With HSE06, we obtain for RbScO2 [#194] (at a pressure of 1.5 GPa) an average volume per atom of 14.4 Å3/atom. Experimentally, RbScO2 (P63/mmc) at ambient pressure has a volume of 14.63 Å³/atom (diffraction).

With HSE06, we obtain for D022 niobium trialuminide (under biaxial strain of -1.6% in the (110) plane) a minimum optical phonon frequency ω_min at the Γ point (imaginary modes negative) of 186.3 cm-1.

With HSE06, we obtain for Cr6PdPtN2 [#225] a calculated band gap Eg of 0.00 eV.

Calculations on SrPdCl4 [I4/mcm] with HSEsol yield a calculated band gap Eg of 2.51 eV.

With r²SCAN+rVV10, we obtain for TiNb2Rh3 [#123] a density of states within about 0.2 eV of the Fermi energy of 0.688 states/eV per atom.

Calculations on ScAlRh2 [#225] (at the lattice parameters of ScZrRh2) with MS2 yield a density of states within about 0.2 eV of the Fermi energy of 0.185 states/eV per atom and an average band velocity magnitude at EF of 4.670 10⁵ m/s.

With r2SCAN, we obtain for ZrRhPdCu [#47] a minimum optical phonon frequency ω_min at the Γ point (imaginary modes negative) of 140.1 cm-1.

With r²SCAN+D3(BJ)-ATM+SOC, we obtain for InGa2Al2As5 [I-4m2] a formation enthalpy of -0.48 eV per atom.

With mBJ, we obtain for Au2AsPO8 [#5] a calculated band gap Eg of 2.96 eV.

With LDA, we obtain for Hf2TiS6 [#164] (under biaxial strain of +2% in the (0001) plane) (remark: without LO-TO splitting) a highest-frequency Γ mode without LO–TO splitting of 333 cm-1.

Calculations on CdZnIn4O8 [#160] (under biaxial strain of +1.6% in the (0001) plane) with MACE-MPA-0 (machine-learned potential) yield an average volume per atom of 14.1 Å3/atom.

Calculations on TiSn3S4Se4 [P3m1] with rev-vdW-DF2 (remark: doubtful: it includes the strain energy of another functional's geometry) yield a formation enthalpy of -0.60 eV per atom.

With PBEsol, we obtain for Fe7Co [R-3m] a minimum optical phonon frequency ω_min at the Γ point (imaginary modes negative) of 171.2 cm-1.

Calculations on InGa3N4 [#25] with PET-OMat-S (machine-learned potential) yield a lattice thermal conductivity at 300 K, averaged over x, y and z of 74.24 W m⁻¹ K⁻¹ and a mean κ_lat of the monoisotopic crystal at T = 300 K of 83.94 W m⁻¹ K⁻¹. As measured, In0.25Ga0.75N (alloy, P63mc) has a thermal conductivity of 2.8 W/(m K) (film, 608 nm, 295 K, time-domain thermoreflectance).

Calculations on antiperovskite Ca3SnO (+1.5% biaxial strain in (111), no Poisson relaxation) with CHGNet 0.3.0 (machine-learned potential) (remark: without LO-TO splitting) yield a highest-frequency Γ mode without LO–TO splitting of 155 cm-1.

Calculations on Mg2ZnCdSe4 [#8] with r2SCAN yield a calculated band gap Eg of 2.17 eV.

Calculations on BaSrGe [#216] with LDA (remark: without LO-TO splitting) yield a highest-frequency Γ mode without LO–TO splitting of 118 cm-1.

Calculations on Zr2S [#194] (-1.5% uniaxial deformation along [0001]) with r2SCAN yield a unit cell dimension a of 3.462 angstrom, a c of 11.74 angstrom, a density ρ of 5.844 g/cc, a mean nearest-neighbour distance of 2.641 angstrom, a shortest bond length from Zr to its first coordination sphere of 2.641 angstrom and a longest Zr bond length in the first coordination shell of 2.641 angstrom.

With r²SCAN+SOC, we obtain for CaZr2Pt2 [#139] a density of states within about 0.2 eV of the Fermi energy of 0.460 states/eV per atom.

Calculations on CaGa2SiP4 [I-42m] with PBEsol yield a bulk modulus B of 68 GPa.

With r2SCAN, we obtain for Zn6S2Te3Se [P1] a calculated band gap Eg of 1.72 eV.

With HISS, we obtain for ZrTiSi4 [#12] an average volume per atom of 15.0 Å3/atom.

With r2SCAN, we obtain for ScAlF6 [#225] (remark: doubtful) an electron band mass of 6.72 m0.

Calculations on CsRbTeF6 [#143] with r2SCAN yield an average volume per atom of 18.8 Å3/atom.